Formula, Space group, System, Functional, Remark, Result, observed
TiFe4Zn, F-43m, "neutral Fe vacancy, 24-atom cell, from the pure elements", DFT (r2SCAN), doubtful, defect formation energy 1.4 eV, -
strontium palladium fluoride (SrPdF₅), C2/c, "Ir incorporated on the Pd sublattice (Ir_Pd), 1 in 4", DFT (PBEsol), -, total spin magnetic moment of the cell 1 μB; maximum spin magnetic moment on a single atom 0.419 μB, -
HfNbSeTe3, Pm, "neutral Nb vacancy, 24-atom cell", r²SCAN+D3(BJ), -, N(E) within ~0.4 eV of E_F 0.439 states/eV per atom, -
magnesium antimonide (Mg₇Sb), P6̄m2, "neutral vacant Mg site (Va_Mg) (site 1 of 3), 48-atom cell, Mg-rich", DFT (PBEsol), doubtful, defect formation energy 0.9 eV, -
cadmium mercury zinc telluride (CdHgZn₂Te₄), Cm, -, PET-OMat-S (machine-learned potential), -, K_0 37 GPa, -
Hg₃STe₂, Cmc2₁, "(100) facet, 13.4 Å film", DFT (PBEsol), -, ionization energy 5.1 eV, -
ZrTiPd, P4/mmm, "(110) surface, 9.0 Å film", EAM (force field), -, E_surf 1.4 J m⁻², -
indium copper oxide (InCu₃O₂), Ibam, "neutral vacant Cu site (Va_Cu) (site 1 of 2), 36-atom cell, from the pure elements", DFT (LDA), doubtful: it includes the strain energy of another functional's geometry, defect formation energy 0.1 eV, -
intermetallic ScZr₅Ru₄, P4/mmm, -, SG4, doubtful: it includes the strain energy of another functional's geometry, formation energy -0.5 eV/atom, -
Zn3Sb2, P-1, -, DFT (r2SCAN), -, N(E) within ~0.4 eV of E_F 0.038 states/eV per atom, -
titanium manganese telluride (Ti₂MnTe₆), P3̄m1, "neutral antisite Ti on the Mn sublattice (Ti_Mn), 36-atom cell", r²SCAN+rVV10, -, N(E) within ~0.4 eV of E_F 0.452 states/eV per atom; near-E_F spin polarization 25.36 %; total spin magnetic moment of the cell 9.549 μB; maximum spin magnetic moment on a single atom 3.575 μB, -
intermetallic Co₃Ru₃Ni₂Cu₆, Amm2, -, SevenNet-0 (machine-learned potential), doubtful: it relaxed to a cell whose proportions differ from the given one's by over 8%, Hill-averaged shear modulus G_H 29.80 GPa; Hill Young's modulus E_H 84.19 GPa; maximum zone-centre vibrational frequency of the computational cell 235.3 cm^-1; excess enthalpy over a mechanical mixture of I4mm Co₃NiCu₃ and I4mm Ru₃NiCu₃ 23.86 meV atom⁻¹; Poisson's ratio from the Hill-averaged bulk and shear moduli 0.412; isotropic aggregate V_P 4.572 km s⁻¹, -
intermetallic Ru₄NiAl₅, P4/mmm, -, MACE-MPA-0 (machine-learned potential), -, volume per atom 13 Å3/atom, -
wolframite-type MgMoO4, P2/c, "Re substituting for Mg, 1 in 4", DFT (r2SCAN), -, calculated maximum bandgap in the neighbourhood of the Fermi energy 1.438 eV; calculated energy separation between the highest filled and lowest empty states 0.198 eV, "undoped MgMoO4 (C2/m): band gap = 4.97 eV (single crystal, optical absorption edge)"
intermetallic PdNiSn, -, "(010) slab, about 9 Å thick (on the ordered crystal's own axes), with Cu for the outermost Pd", DFT (PBEsol), -, vacuum work function 4.5 eV, -
ordered Mo₀.₅W₀.₅Pt₂, C2/m, -, DFT (r2SCAN), -, N(E) within ~0.4 eV of E_F 0.531 states/eV per atom; excess enthalpy over a mechanical mixture of Immm WPt₂ and Immm MoPt₂ -1.708 meV atom⁻¹, -
NiCu3, P-6m2, "(11-20) surface, 3.7 Å film", PET-OMat-S (machine-learned potential), -, E_surf 1.9 J m⁻², -
TaNi6Ga, P4/mmm, "Nb substituting for Ta, 1 in 4", mBEEF, doubtful: it includes the strain energy of another functional's geometry, substitution energy 0.3 eV, -
BSi₂P, I4̄2d, "(110) facet, 15.8 Å film", hybrid DFT (HSE06), -, ionization energy 5.0 eV, -
D024 Pt₃Ti, P6₃/mmc, "Bi incorporated on the Ti sublattice (Bi_Ti) (site 2 of 2), 1 in 12", hybrid DFT (HSE06), -, substitution energy 3.8 eV, -
In₄Sb₄Se₃S, Cm, -, HSE06+D3, -, volume per atom 33 Å3/atom, -
intermetallic Ni₁₅In₄Sn, P4/mmm, "Ga incorporated on the In sublattice (Ga_In) (site 2 of 2), 25% Ga", DFT (PBEsol), -, length of lattice vector a 3.661 Å; unit-cell parameter c 18.17 Å; mean dopant-site bond length (CN = 12) 2.507 Å; change in average atomic volume -2.390 %, -
AgSbS, Pnma, "(100) surface, 12.3 Å film", HSE12s+SOC, -, E_vac − E_CBM 4.2 eV, -
yttrium aluminum silicide (Y₂Al₃Si₂), C2/m, "Ta incorporated on the Y sublattice (Ta_Y), 1 in 8", mBEEF, doubtful: it includes the strain energy of another functional's geometry, substitution energy 2.3 eV, -
ZrNbTiGe2, Cmmm, -, WC, doubtful: it includes the strain energy of another functional's geometry, excess enthalpy over a mechanical mixture of P4/mbm Zr₂TiGe₂ and P4/mbm Nb₂TiGe₂ 3.050 meV atom⁻¹, -
ordered Sn₀.₃₇₅Ge₀.₃₇₅Si₀.₂₅, Pm, -, BLYP, -, N(E) within ~0.4 eV of E_F 0.069 states/eV per atom, -
Ta2MoGa2, P4/mbm, "(100) surface, 6.7 Å film", DFT (PBEsol), -, N(E) within ~0.2 eV of E_F 0.865 states/eV per atom, -
Sc₈C₂N₂Se₃S, C2/m, -, DFT (r2SCAN), -, formation energy -1.7 eV/atom, -
hexagonal tantalum disilicide, -, "(112̄0) facet, 5.6 Å film", DFT (r2SCAN), -, E_surf 2.4 J m⁻², -
tantalum iridium boride (Ta₂Ir₆B), Fm3̄m, -, DFT (r2SCAN), -, N(E) within ~0.4 eV of E_F 0.496 states/eV per atom, -
intermetallic Ba₂Cd, I4/mmm, "(110) facet, 8.9 Å film", HISS, -, N(E) within ~0.2 eV of E_F 0.982 states/eV per atom, -
CuHg2AlSe4, I-4, -, DFT (PBEsol), -, volume per atom 25 Å3/atom, -